First-principles data

[PET-MAD-S 1.6 (machine-learned potential)] Cs2KIrH6 in #225, (110) surface plane, 6.2 Å thick layer: surface energy σ = 0.30 J m-2
[LDA] Y4AlCl5 in #2, Al_i^× center, relative to the pure elements, supercell of 30 atoms (remark: doubtful: it includes the strain energy of another functional's geometry): formation energy E_f = 0.77 eV
[MS0] Mg3Gd in #225 (remark: not the ground state): average DOS within approximately ±0.4 eV of the Fermi level = 0.464 states/eV per atom, spin polarisation of the electronic states near the Fermi level = 5.72 %, maximum local spin moment = 7.053 μB
[r2SCAN+SOC] dihafnium selenide (Hf2Se) in #194, (10-10) surface plane, 11.8 Å thick layer (remark: doubtful: it includes the strain energy of another functional's geometry): surface energy σ = 2.26 J m-2
[PET-OMat-S (machine-learned potential)] CaYRhPd in #216, V_Ca^× center, relative to the pure elements, supercell of 32 atoms: formation energy E_f = 2.55 eV
[HSE12s] Ba2LaAg6 in #191, (10-10) surface plane, 14.4 Å thick layer: average DOS within approximately ±0.2 eV of the Fermi level = 0.548 states/eV per atom
[r²SCAN] Cu2CdSiSe4 in #121, Sb_Se center, 1/16 substitution: substitution energy = 1.74 eV
[r2SCAN+SOC] Sr3Ta4O12 in #204, Zr_Sr center, 1/6 substitution: average DOS within approximately ±0.4 eV of the Fermi level = 0.276 states/eV per atom
[PET-OMat-S (machine-learned potential)] Ag4Br3I in #121, V_Ag^× center, relative to the pure elements, supercell of 32 atoms: formation energy E_f = 0.32 eV
[GGA-PBEsol] HfFe4Al in F-43m, Zr substituting for Hf, 1 in 4: average DOS within approximately ±0.4 eV of the Fermi level = 0.799 states/eV per atom, spin polarisation of the electronic states near the Fermi level = -0.39 %, total spin moment per cell = 23.13 μB, maximum local spin moment = 1.620 μB
[PET-OMat-S (machine-learned potential)] 2H-MoTe2 in P63/mmc, V substituting for Mo, 1 in 8 (remark: doubtful: it includes the strain energy of another functional's geometry): substitution energy = -0.11 eV
[GGA-PBEsol] Cd6Te4SSe in Cm: average electron effective mass = 0.06 m₀
[N12] SrH4O2I2 in #12, V_H^× center, relative to the pure elements, supercell of 27 atoms (remark: doubtful: it includes the strain energy of another functional's geometry): formation energy E_f = 2.72 eV
[r2SCAN-L] La3Ag2Al7 in R-3m (remark: doubtful: it includes the strain energy of another functional's geometry): formation energy per atom = -0.48 eV/atom
[MS-PBEl] Pt2PdGe4 in #166, (11-20) surface plane, 9.9 Å thick layer: average DOS within approximately ±0.2 eV of the Fermi level = 0.402 states/eV per atom
[r²SCAN] ilmenite-type calcium metastannate: atomic volume = 13.5 Å³/atom [lab value: volume 13.29 Å³/atom (diffraction)]
[HSE06] NaLuSO in #43 (remark: doubtful: the cell's symmetry or starting geometry may have kept it from a lower structure): mixing energy relative to NaLuO2 and NaLuS2 in the I41/amd structure = 202.2 meV per atom
[HSE06] Fe5BrO8 in Pmm2, far pair: maximum local spin moment = 4.176 μB
[HSE06] W2MoAl in #131, Zn_Al center, 1/8 substitution: average DOS within approximately ±0.4 eV of the Fermi level = 0.312 states/eV per atom
[vdW-DF-C09] Ta5Rh4Pd in #123: average DOS within approximately ±0.2 eV of the Fermi level = 0.754 states/eV per atom
[r²SCAN] Ta5Pd in #123, (110) surface plane, 7.0 Å thick layer: mean nearest-neighbor separation = 2.754 Å, slab thickness d between the centres of the outermost atoms = 4.599 Å, min. internuclear distance = 2.701 Å
[GGA-PBEsol] Cs2ZnSnTe4 in I-42m, (100) surface, 9.0 Å film: ionization energy = 5.13 eV
[GGA-PBEsol] LaPdGa2Al4 in P4/mmm: average DOS within approximately ±0.4 eV of the Fermi level = 0.242 states/eV per atom
[HSE06] HoFe3C2 in P6/mmm: total magnetic moment per atom = 1.13 μ_B/atom
[WC] Ag4Al in #87, (110) surface plane, 13.5 Å thick layer: average DOS within approximately ±0.2 eV of the Fermi level = 0.323 states/eV per atom
[LDA] Rb2MgHF3 in #71, (100) surface plane, 8.1 Å thick layer: ionization energy = 4.58 eV
[SevenNet-l3i5 (machine-learned potential)] ilmenite cadmium metastannate in #148, Ge_O center, 1/24 substitution: substitution energy = 5.49 eV
[rSCAN] MgTaVO6 in #8 (remark: doubtful: the cell and its end members may not have kept one structure): mixing energy relative to MgV2O6 and MgTa2O6 in the C2/m structure = 11.54 meV per atom
[LDA] TiVSi4 in #12, (001) surface plane, 21.2 Å thick layer: E_vac − EF = 4.53 eV
[HISS] BaVF6 in #166, (11-20) surface plane, 7.4 Å thick layer (remark: doubtful: it includes the strain energy of another functional's geometry): surface energy σ = 0.19 J m-2
[GGA-PBEsol] TiTa4Nb5 in P4/mmm: formation energy per atom = 0.02 eV/atom
[r²SCAN] K2LiBO3 in #5: a-axis lattice constant = 8.710 Å, b-axis lattice constant = 6.073 Å, unit cell dimension c = 7.314 Å